Compound	Space group	Case	Method	Computed VBM–CBM gap [eV]	experiment
alpha-silicon nitride	P31c	-	DFT (PBE)	4.8	optical gap = 5.6 eV (powder, diffuse reflectance edge)
Pt3In3BC	Amm2	-	DFT-LDA	0.0	-
HgCdTe2	P4/mmm	+0.75% [001] uniaxial strain	r2SCAN meta-GGA	0.0	-
Rh3Ir3HfAs4	Amm2	+2% biaxial strain parallel to (100), zero out-of-plane strain	DFT (PBEsol)	0.0	-
Hf2PtS5Se	-	sheet, +2% uniaxial strain in its plane, at right angles to a shortest lattice vector	DFT (PBE)	1.1	-
GaYN2	P3m1	-	DFT-LDA	0.8	-
SnTiCa2O6	P4/mmm	-	HSE06 hybrid DFT	3.4	-
H2S	P42nm	-	PBEsol+D3(BJ)	4.0	-
CdBe3S2Te2	R3m	using the Be3ZnS2Te2 cell parameters	B3LYP	2.8	-
SnGeSSe	Pm	-	rVV10	0.7	-
Ca2TiPbO6	Fm-3m	-	DFT (PBEsol)	2.2	-
Mo2S3Se	Cm	-	PBE+D3(BJ)	0.7	Mo2S3Se (alloy, P63/mmc): optical gap = 1.79 eV (1 layer, photoluminescence)
tungsten ditelluride (WTe2)	-	2D slab, uniaxial Δa/a0 = +1.5%, with a the shortest lattice vector	SCAN	1.1	-
In2B2N3P	P3m1	-	DFT (PBEsol)	0.0	-
Si3Ge3N8	R3	-	revTPSS	3.2	-
α-cadmium orthotellurate	-	(010) plane strained biaxially by -1.5%	DFT (PBEsol)	0.6	-
Hf2PtNiSn2	R3m	-	GW (G0W0 from PBE)	0.9	-
ReMo3S8	Pmm2	+1% [001] uniaxial strain	PBE+D3(BJ)	0.0	-
Ag3CuCo2Sn2	Pm	on the lattice of Ag3CuPd2Sn2	DFT (PBEsol)	0.0	-
MoWSi4	Cmme	(010) plane strained biaxially by -2%	optB88-vdW	0.0	-
HgBaF4	R-3m	-	rev-vdW-DF2	2.3	-
CsScCl4	P42/nmc	-	DFT (PBEsol)	4.5	-
Pb3ZnS2Se2	P3m1	-	HSE06 hybrid DFT	1.4	-
TiHfSi2	Pmn2_1	+2% [100] uniaxial strain, lateral dimensions fixed	DFT (PBEsol)	0.0	-
SbAlAs2	P3m1	-	r2SCAN meta-GGA	0.0	-
NbTaK2O6	P4mm	(001) plane strained biaxially by -2%	r2SCAN meta-GGA	2.1	unstrained KTa0.5Nb0.5O3 (alloy): band gap = 3.6 eV
glaserite-type Cr2NaK3O8	-	P = 1.5 GPa	DFT (PBEsol)	3.0	-
SiGe2N4	P2_1/m	-	DFT-LDA	3.5	-
nantokite (copper(I) chloride)	-	-	GW (G0W0 from PBEsol)	1.7	band gap = 3.4 eV (direct)
NbTaLi2O6	C2/m	-	PBE0	6.1	-
CsBrF6	R-3	-2.25% uniaxial strain along [0001]	GW (G0W0 from PBEsol)	7.1	-
Ga2AsSb	Pmm2	(100) plane strained biaxially by +2.4%	HSE06 hybrid DFT	0.0	unstrained GaAs0.5Sb0.5 (alloy, F-43m): band gap = 0.81 eV